DFT results

Crystal & Space group & Case & Theory & V/N [Å³/atom] & expt. \\
\hline
CsTlPtCl$_{3}$Br$_{3}$ & R3m & - & DFT-r2SCAN & 30.9 & - \\
PbZrO$_{3}$ & Pm$\bar{3}$m & P = 5 GPa & PET-MAD-S 1.6 (machine-learned potential) & 14.0 & PbZrO3 (Pbam) at ambient pressure: volume = 14.27 Å³/atom (100 K, diffraction) \\
MoWS$_{2}$Te$_{2}$ & P$\bar{6}$m2 & +1.5% biaxial strain parallel to (0001) & optB88-vdW & 22.9 & - \\
wurtzite GaAs & - & - & DFT-PBEsol & 22.7 & GaAs (F-43m): volume = 22.59 Å³/atom (diffraction) \\
ScSi2TaO8 & I-4m2 & -1% uniaxial strain along [001] & MACE-MPA-0+D3(BJ) (machine-learned potential) & 10.5 & - \\
CaAuAs & P6$_{3}$/mmc & +2% biaxial strain parallel to (10$\bar{1}$0) & PET-OMat-S (machine-learned potential) & 23.6 & - \\
PbGeNAs & P3m1 & - & PET-OMat-S (machine-learned potential) & 19.9 & - \\
YHf2Zr & Pmm2 & +2.4% uniaxial strain along [001] & revPBE & 25.4 & - \\
AuGaTe2 & P4/nmm & - & SevenNet-l3i5 (machine-learned potential) & 25.4 & - \\
GaAl2P3 & P3m1 & - & PBEsol+D3(BJ) & 20.1 & - \\
YAl$_{2}$ & Fd$\bar{3}$m & - & DFT-PBEsol & 19.8 & - \\
hexagonal GeSb$_{4}$Te$_{7}$ & - & +1% biaxial strain parallel to (0001) & rVV10 & 33.4 & - \\
In$_{2}$GaAlN$_{4}$ & Pc & - & PET-OMat-S+D3(BJ) (machine-learned potential) & 13.1 & - \\
PtNi$_{2}$ & Immm & - & DFT (LDA) & 11.8 & - \\
Zn4WO7 & F-43m & -2% biaxial strain in the (111) plane & DFT (LDA) & 12.1 & - \\
GePbC2 & R3m & - & DFT (LDA) & 14.5 & - \\